r2SCAN+U ΔSCF, scaled to measurement run on Gd(CN2)Cl (P21/m) finished: estimated lowest 4f→5d absorption energy of Ce³⁺ = 3.49 eV
PBEsol ΔSCF, scaled to measurement run on La2P4O13 (lanthanum tetraphosphate) (C222_1, orthorhombic) finished: estimated lowest 4f→5d absorption energy of Ce³⁺ = 4.19 eV
r2SCAN+U ΔSCF, scaled to measurement run on GdK3I3Br3 (R3, rhombohedral) finished: estimated lowest 4f→5d absorption energy of Ce³⁺ = 3.42 eV
PBEsol ΔSCF, scaled to measurement run on NaBaGaS3 (Pnma) finished: estimated lowest 4f→5d absorption energy of Ce³⁺ = 3.21 eV
r2SCAN+U ΔSCF, scaled to measurement run on ThBaCl6 (P-6, hexagonal) finished: estimated lowest 4f→5d absorption energy of Ce³⁺ = 4.17 eV
PBEsol ΔSCF, scaled to measurement run on beta-strontium orthosilicate (P2_1/c, monoclinic) finished: estimated lowest 4f→5d absorption energy of Ce³⁺ = 3.55 eV
r2SCAN+U ΔSCF, scaled to measurement run on Sr2GeO4 (strontium orthogermanate) (P2_1/c, monoclinic) finished: estimated lowest 4f→5d absorption energy of Ce³⁺ = 3.53 eV
r2SCAN+U ΔSCF, scaled to measurement run on GdOHS (Pnma, orthorhombic) finished: estimated lowest 4f→5d absorption energy of Ce³⁺ = 2.99 eV
PBEsol ΔSCF, scaled to measurement run on scheelite calcium tungstate finished: estimated lowest 4f→5d absorption energy of Ce³⁺ = 3.35 eV
PBEsol ΔSCF, scaled to measurement run on Ca3Al2O6 (tricalcium aluminate) (I4/mmm, tetragonal), site: Ca1 finished: estimated lowest 4f→5d absorption energy of Ce³⁺ = 1.73 eV
r2SCAN+U ΔSCF, scaled to measurement run on He2Ba2CuScO4 (P4/mmm, tetragonal) (remark: in a strongly distorted host) finished: estimated lowest 4f→5d absorption energy of Ce³⁺ = 2.12 eV
r2SCAN+U ΔSCF, scaled to measurement run on Sr3Al2P4 (C2/c) finished: estimated lowest 4f→5d absorption energy of Ce³⁺ = 2.02 eV
PBEsol ΔSCF, scaled to measurement run on PbCa3Se4 (Pmmm, orthorhombic) finished: estimated lowest 4f→5d absorption energy of Ce³⁺ = 2.88 eV
r2SCAN+U ΔSCF, scaled to measurement run on δ′-SrSiO3 (P21/c) finished: estimated lowest 4f→5d absorption energy of Ce³⁺ = 3.78 eV
r2SCAN+U ΔSCF, scaled to measurement run on Al3MgLaO7 (Cmm2, orthorhombic) finished: estimated lowest 4f→5d absorption energy of Ce³⁺ = 3.48 eV
r2SCAN+U ΔSCF, scaled to measurement run on NaCaAl(PO4)(OH)F2 (P21/m) finished: estimated lowest 4f→5d absorption energy of Ce³⁺ = 3.97 eV
r2SCAN+U ΔSCF, scaled to measurement run on Ba4H6O (P4_2/nmc, tetragonal) finished: estimated lowest 4f→5d absorption energy of Ce³⁺ = 2.51 eV
r2SCAN+U ΔSCF, scaled to measurement run on GdAlO3 perovskite (Pnma) finished: estimated lowest 4f→5d absorption energy of Ce³⁺ = 3.99 eV
r2SCAN+U ΔSCF, scaled to measurement run on YNaRb2Cl6 (Fm-3m, cubic) finished: estimated lowest 4f→5d absorption energy of Ce³⁺ = 3.57 eV
r2SCAN+U ΔSCF, scaled to measurement run on SrN3Cl (P2_1/m, monoclinic) finished: estimated lowest 4f→5d absorption energy of Ce³⁺ = 4.09 eV
r2SCAN+U ΔSCF, scaled to measurement run on LaCs3I6 (P4_2/m, tetragonal) finished: estimated lowest 4f→5d absorption energy of Ce³⁺ = 3.17 eV
r2SCAN+U ΔSCF, scaled to measurement run on SrMg2P2 (P-3m1) finished: estimated lowest 4f→5d absorption energy of Ce³⁺ = 2.20 eV
r2SCAN+U ΔSCF, scaled to measurement run on Al6La4O15 (C2/c, monoclinic) finished: estimated lowest 4f→5d absorption energy of Ce³⁺ = 3.87 eV
r2SCAN+U ΔSCF, scaled to measurement run on Ba3H5I (P-6m2, hexagonal) finished: estimated lowest 4f→5d absorption energy of Ce³⁺ = 2.71 eV
r2SCAN+U ΔSCF, scaled to measurement run on Sr3Ge2B6O16 (P-1, triclinic) finished: estimated lowest 4f→5d absorption energy of Ce³⁺ = 3.77 eV
PBEsol ΔSCF, scaled to measurement run on Gd4Ga2O9 (P21/c) finished: estimated lowest 4f→5d absorption energy of Ce³⁺ = 3.23 eV
r2SCAN+U ΔSCF, scaled to measurement run on YAlO3 (yttrium orthoaluminate) (Pnma, orthorhombic) finished: estimated lowest 4f→5d absorption energy of Ce³⁺ = 4.14 eV
r2SCAN+U ΔSCF, scaled to measurement run on Sr2LiO2Cl (R-3m, rhombohedral) finished: estimated lowest 4f→5d absorption energy of Ce³⁺ = 2.88 eV
r2SCAN+U ΔSCF, scaled to measurement run on Ba2CaTeO6 (Fm-3m) finished: estimated lowest 4f→5d absorption energy of Ce³⁺ = 3.41 eV
r2SCAN+U ΔSCF, scaled to measurement run on YCa2SbO6 (P2_1/c, monoclinic) finished: estimated lowest 4f→5d absorption energy of Ce³⁺ = 2.75 eV
r2SCAN+U ΔSCF, scaled to measurement run on Lu2ZrO5 (C2/c) finished: estimated lowest 4f→5d absorption energy of Ce³⁺ = 3.12 eV
r2SCAN+U ΔSCF, scaled to measurement run on Lu4Al2O9 (P21/c) finished: estimated lowest 4f→5d absorption energy of Ce³⁺ = 3.11 eV